Calculated properties

Within r2SCAN meta-GGA, NbGeO4 [Cmmm] is found to have a V/N of 10.6 Å³ per atom.

Within PET-MAD-S 1.6 (machine-learned potential), ScInPo$_{2}$ [P-3m1] is found to have a Hill shear modulus of 24.44 GPa, a Young's modulus (Voigt–Reuss–Hill average) of 58.49 GPa, a C$_{11}$ of 56.13 GPa, a C$_{12}$ of 14.66 GPa, a C$_{13}$ of 21.36 GPa and a C$_{33}$ of 63.76 GPa.

Within r2SCAN meta-GGA, Hf3C2 [P4/mbm] is found to have an E$_{form}$ of -0.40 eV per atom.

Sr$_{2}$CaGa$_{2}$P$_{4}$ [P1] (under uniaxial strain of +0.5% in the [100] direction) was studied in r2SCAN meta-GGA, where its maximum distance from Ga to its first-shell neighbors equals 2.457 angstrom.

Ga$_{4}$Al$_{4}$TeSe$_{7}$ [P3m1] (biaxially strained by +1.5% in the (0001) plane, cell otherwise fixed) was studied in r²SCAN+D3(BJ), where its average nearest-neighbor distance equals 2.479 angstrom, its shortest Ga nearest-neighbour distance equals 2.425 angstrom and its maximum distance from Ga to its first-shell neighbors equals 2.602 angstrom.

Zr2CoAu3 [P4mm] was studied in MACE-MPA-0 (machine-learned potential), where its bulk modulus K equals 159 GPa.

Within DFT (PBEsol), SnGe$_{2}$STe$_{2}$ [P-3m1] (under an applied pressure of 2 GPa) is found to have a V/N of 24.1 Å³ per atom.

Within PET-OMat-S (machine-learned potential), Hf$_{3}$Pd [Pm-3n] is found to have an E$_{form}$ of -0.27 eV per atom.

Within r2SCAN meta-GGA, Co$_{4}$AsP$_{3}$Se$_{4}$ [Cm] is found to have a mean Se-site bond distance (CN = 4) of 2.372 angstrom.

Within MACE-MPA-0 (machine-learned potential), Na3BrI2 [Cc] is found to have a ΔE relative to the Imm2 configuration of -0.566 meV per atom.

Hf2VS2Se4 [P-3m1] (-0.8% uniaxial strain along [0001]) was studied in r²SCAN+D3(BJ), where its average DOS within approximately ±0.2 eV of the Fermi level equals 0.244 states/eV per atom, its degree of spin polarisation around E$_{F}$ equals 76.82 %, its largest atomic spin magnetic moment equals 1.432 μB, its E(ε) − E(0) equals 0.183 meV per atom and its stress along the uniaxial loading direction (positive for tension) equals -0.291 GPa.

Experimentally, GeF4 (I-43m) has a volume of 16.50 Å³/atom (diffraction). Within PET-MAD-S 1.6+D3(BJ) (machine-learned potential), GeF$_{4}$ [C2/c] is found to have a V/N of 13.8 Å³ per atom.

In$_{2}$S [P6$_{3}$/mmc] was studied in HSE06 hybrid DFT, where its computed band-gap energy equals 0.00 eV.

NiCu$_{4}$Ag$_{4}$ [I4/mmm] was studied in HSE06 hybrid DFT, where its V/N equals 14.4 Å³ per atom.

BaLaBiZrO$_{6}$ [R3] was studied in SevenNet-0 (machine-learned potential), where its V/N equals 17.3 Å³ per atom.

AuScO$_{2}$ [R-3m] (keeping the AgScO$_{2}$ lattice) was studied in evGW@r²SCAN, where its computed band-gap energy equals 3.52 eV.

Within r2SCAN meta-GGA, MgCuGaTe$_{3}$ [Cm] is found to have a Hill shear modulus of 20.38 GPa, a Young's modulus (Voigt–Reuss–Hill average) of 53.45 GPa, a Voigt-Reuss-Hill Poisson ratio ν$_{VRH}$ of 0.311, a longitudinal sound speed in the polycrystalline material of 3.827 km/s and a S-wave velocity of the polycrystalline material of 2.004 km/s.

Experiment gives unstrained Ag (P63/mmc) a volume of 18.04 Å³/atom (diffraction). Within EAM (force field), 4H-Ag [P6$_{3}$/mmc] (under uniaxial strain of -3% in the [0001] direction) is found to have a V/N of 16.9 Å³ per atom.

Ir$_{7}$Pt [Fmm2] was studied in r2SCAN meta-GGA, where its lattice parameter a equals 5.470 angstrom, its lattice constant b equals 8.943 angstrom, its lattice parameter c equals 9.475 angstrom, its theoretical density equals 22.08 g/cm3, its average nearest-neighbor distance equals 2.715 angstrom and its shortest Pt nearest-neighbour distance equals 2.732 angstrom.

Measurements on C5H11NO2 (P21/c) at ambient pressure find a volume of 8.79 Å³/atom (100 K, diffraction). C5H11NO2 [P21/c] (at 2 GPa) was studied in rVV10, where its V/N equals 7.3 Å³ per atom.

Within M05-2X, Sr2ZrTiN4 [P4mm] is found to have a computed smallest valence-to-conduction band gap at the same k-point of 5.008 eV.

Within AM05, Cu2AuIn4 [C2/m] (remark: doubtful: it includes the strain energy of another functional's geometry) is found to have an E$_{form}$ of -0.06 eV per atom.

Within r2SCAN meta-GGA, Li2BaNb2O7 [I4/mmm] is found to have an electron effective mass of 0.45 m_0.

Within mBEEF, C15 ZrCo$_{2}$ [Fd-3m] is found to have an average DOS within approximately ±0.2 eV of the Fermi level of 1.206 states/eV per atom.